Calculated properties

GGA-PBE predicts that Mo2N [I41/amd] (no spin) has a calculated band gap Eg of 0.00 eV. In the lab, Mo2N (phase not stated) shows a band gap of 0 eV (a metal, no gap). r²SCAN+rVV10 predicts that selenium(IV) oxide [Cmce] has a volume of 16.3 A^3/atom. Experimentally, SeO2 (P42/mbc) has a volume of 14.65 Å³/atom (173 K, diffraction). HSE gives WMoO4 [P-1] a HSE06 band gap of 0.00 eV. r²SCAN gives CaPt5 [P6/mmm] a formation energy from the elements of -0.59 eV/atom. r²SCAN gives MoNbB2 [Amm2] a crystal density of 8.07 g cm⁻³, an E_hull (compound itself excluded from the hull) of -6 meV per atom, a crystal binding energy relative to isolated atoms of 6.80 eV/atom and an electronic DOS g(EF) of 0.39 per eV per atom. r²SCAN+D4 gives PH5F2 [P-42_1m] a crystal density of 1.68 g cm⁻³ and an E_hull (compound itself excluded from the hull) of 32 meV per atom. r²SCAN predicts that CdNaSbS3 [C2/c] has a crystal density of 4.15 g cm⁻³, an E_hull (compound itself excluded from the hull) of 10 meV per atom and a crystal binding energy relative to isolated atoms of 3.06 eV/atom. Experiment gives CdNaSbS3 (monoclinic) a density of 4.23 g/cm³ (X-ray density from unit cell). PBE0 predicts that ScBe2F7 [Pa-3] has a formation energy from the elements of -3.73 eV/atom. HSE gives FeNa2SiS4 [I-4] a calculated band gap Eg of 3.32 eV. r²SCAN predicts that Tl2PdF4 [P4/mmm] has a magnetic moment of 0.00 μB/atom. r²SCAN gives VBi2AgO6 [Cc] a crystal density of 7.25 g cm⁻³, an E_hull (compound itself excluded from the hull) of 31 meV per atom and a crystal binding energy relative to isolated atoms of 4.51 eV/atom. GGA-PBE gives Ta2Zr3Fe2O13 [Cm] a volume of 13.7 A^3/atom. r²SCAN predicts that PbCa3Se4 [Pm-3m] has a calculated band gap Eg of 1.38 eV. r²SCAN+rVV10 gives Hg3Cs2Te4 [Ibam] a shear modulus of elasticity of 9 GPa and an E-modulus of 23 GPa. HSE gives Mo2SrBaO8 [C2/c] a volume of 20.2 A^3/atom. r²SCAN predicts that CoLuGd2S6 [P2_1/c] has a crystal density of 6.08 g cm⁻³, an E_hull (compound itself excluded from the hull) of 100 meV per atom and a crystal binding energy relative to isolated atoms of 5.27 eV/atom.